Q: What does r2SCAN meta-GGA give for a (201) slab of orthorhombic Fe<sub>7</sub>Ni<sub>5</sub> [Cmmm, No. 65]?
A: The surface energy is 2.21 J/m².

Task: estimate the HSE06 hybrid DFT result for tetragonal Ge<sub>7</sub>MoO<sub>32</sub>Zr<sub>8</sub> [I-4, No. 82].
Answer: calculated band gap 2.92 eV

Task: estimate the HSE06 hybrid DFT result for monoclinic InNaO<sub>8</sub>W<sub>2</sub> [P2/c, No. 13].
Answer: calculated band gap 4.78 eV

Task: estimate the r2SCAN meta-GGA result for Ni2FeO4 [Fd-3m].
Answer: shear modulus 60 GPa and Young's modulus 163 GPa

Q: What does r2SCAN meta-GGA give for trigonal Cs<sub>2</sub>S<sub>6</sub>Sb<sub>2</sub>Sn [P-3, No. 147]?
A: The volume is 30.9 Å³ per atom.

Task: estimate the r2SCAN, against HSE06's band edges result for interstitial nickel (Ni<sub>i</sub>) in monoclinic AlO<sub>4</sub>Ta [C2/m, No. 12].
Answer: defect's donor level, below the conduction-band bottom 1.49 eV and defect's deepest level, from the nearer band edge 2.67 eV

Task: estimate the r2SCAN meta-GGA result for tetragonal C<sub>2</sub>CoSc [P4/nmm, No. 129].
Answer: elongation of the equilibrium shape 1, flatness of the equilibrium shape 1, mean surface energy of the equilibrium shape 1.68 J/m², formation energy of a 5 nm particle -0.204 eV per atom and sphericity of the equilibrium shape 0.88

Task: estimate the r2SCAN meta-GGA result for interstitial Be in TiVC [I-42d].
Answer: binding energy of one added Be atom -1.08 eV, volume that one added Be atom takes up 4.6 Å³ and change of the cell's net moment with one Be atom added 0.00 μB

Q: What does r2SCAN meta-GGA give for cubic Al<sub>2</sub>Hf<sub>6</sub>N [Fm-3m, No. 225]?
A: The bulk modulus is 138 GPa.

Task: estimate the r2SCAN meta-GGA result for the (001) surface of Pd2Ag [I4/mmm].
Answer: surface energy 1.44 J/m²

Experimentally, AgBi3S5 (C2/m) has a band gap of 0.6 eV (polycrystal, 295 K, diffuse reflectance absorption edge) and a density of 6.8 g/cm³ (pavonite, synthetic).
Q: What does HSE06 hybrid DFT give for monoclinic AgBi<sub>3</sub>S<sub>5</sub> [C2/m, No. 12]?
A: The calculated least direct gap is 1.20 eV, the calculated band gap with spin-orbit coupling is 0.69 eV, the density is 6.57 g/cm³ and the energy above competing phases is -1 meV/atom.

Q: What does r2SCAN meta-GGA give for a (111) slab of orthorhombic AuBaGe<sub>3</sub>Sr [Fmmm, No. 69]?
A: The surface energy is 0.62 J/m².

Task: estimate the HSE06 hybrid DFT result for KCrUO9N [P21/c].
Answer: calculated band gap 3.93 eV

Task: estimate the r2SCAN meta-GGA result for Hf2N [P-3m1].
Answer: elongation of the equilibrium shape 1.11, flatness of the equilibrium shape 1, share of the equilibrium shape on its main form of face 76 %, mean surface energy of the equilibrium shape 1.943 J/m², formation energy of a 5 nm particle -1.106 eV per atom and sphericity of the equilibrium shape 0.88

Task: estimate the the study of adsorption in the RPA (on RPBE's orbitals and structures) result for a (001) slab of tetragonal GeRuSr [P4/nmm, No. 129].
Answer: energy of CO on one atom less that at its best other site, in the RPA 0.11 eV

Q: What does DFT (PBEsol) give for rhombohedral Ga<sub>15</sub>O<sub>32</sub>Zn<sub>8</sub>Zr [R-3m, No. 166]?
A: The density is 6.07 g/cm³, the energy above competing phases is 39 meV/atom and the states at Fermi level is 0.03 per eV per atom.